Calculated properties

Formula & Space group & System & Method & Remark & Result & experiment \\
\hline
hexagonal Laves phase CeOs2 & - & - & DFT-r2SCAN & - & length of lattice vector a 5.301 Å; lattice parameter c 8.987 Å; ρ 15.81 g cm⁻³; mean nearest-neighbor separation 2.788 Å; shortest nearest-neighbor distance 2.594 Å & - \\
Al4CS4 & Cmc21, orthorhombic & - & AM05 & doubtful: it includes the strain energy of another functional's geometry & E_f -0.74 eV atom⁻¹ & - \\
Rb2NiBr5 & I4mm, tetragonal & - & DFT-PBEsol & - & hole effective mass (harmonic mean over directions) 1.637 mₑ & - \\
RuIr8 & - & slab cut parallel to the (110) plane, parent-cubic {100} orientation, thickness of about 12 Å, with replacement of the outermost iridium by cobalt & HISS & - & DOS near EF (about ±0.2 eV) 0.368 states/eV per atom; spin polarization P close to the Fermi level -14.18 %; largest on-site spin moment 2.530 μB & - \\
PbAl2TiO6 & C2/c, monoclinic & (001)-oriented surface, thickness t = 8.3 Å & DFT-HSE06 & - & IP 6.66 eV & - \\
Pb5SnTe6 & P2/m & neutral Pb-on-Te antisite (site 4 of 4), 24-atom cell, from the pure elements & SCAN & doubtful: it includes the strain energy of another functional's geometry & defect formation enthalpy ΔHf 1.97 eV & - \\
Pt2PdTe4Se2 & Cm, monoclinic & - & r²SCAN+D3(BJ) & - & cell volume per atom 23.2 Å^3/atom & - \\
orthorhombic ZnSiN2 & Pna21 & Ta substituting for Zn, 1 in 8 & SCAN+rVV10 & doubtful & net μ_spin per cell 1 μB; largest on-site spin moment 0.789 μB & - \\
In3GaTe3Se & - & isolated sheet & DFT-HSE06 & doubtful & conduction band minimum below the vacuum level 4.16 eV & - \\
In4Ga4As3Sb5 & P1, triclinic & Se atom occupying an As lattice site (Se_As) (site 2 of 2), on 1 of 6 sublattice sites & DFT-HSE06 & - & calculated HOMO-LUMO gap 0.000 eV & - \\
AuCuAl & Ama2, orthorhombic & In atom occupying an Au lattice site (In_Au), on 1 of 12 sublattice sites & DFT-r2SCAN & doubtful & substitution energy E_sub 1.01 eV & - \\
Mn3Cr5Co4Ge4 & P-43m & - & DFT-PBEsol & doubtful & DOS near EF (about ±0.4 eV) 0.577 states/eV per atom; spin polarization P close to the Fermi level 59.26 %; largest on-site spin moment 2.691 μB; ΔH_mix relative to Cr2CoGe (F-43m) and Mn2CoGe (F-43m) -38.53 meV atom⁻¹ & - \\
Y4PdAg2Ga & R-3m, rhombohedral & (10-10)-oriented surface, thickness t = 4.3 Å & r²SCAN+D3(BJ)+SOC & - & calculated bandgap energy 0.00 eV & - \\
L12 FePd3 & Pm-3m, cubic & - & TM & - & DOS near EF (about ±0.2 eV) 0.765 states/eV per atom; spin polarization P close to the Fermi level -51.84 %; largest on-site spin moment 3.320 μB & ordered moment 2.73 μB (ordered AuCu3 type, for Fe) \\
V4Rh & C2/m & (001) surface, 7.9 Å film & rev-vdW-DF2 & - & calculated bandgap energy 0.00 eV & - \\
PtSeTe & P-3m1, trigonal & neutral Te antisite on the Se site (Te_Se), 24-atom simulation cell, with respect to the elemental phases & rev-vdW-DF2 & - & defect formation enthalpy ΔHf -0.05 eV & - \\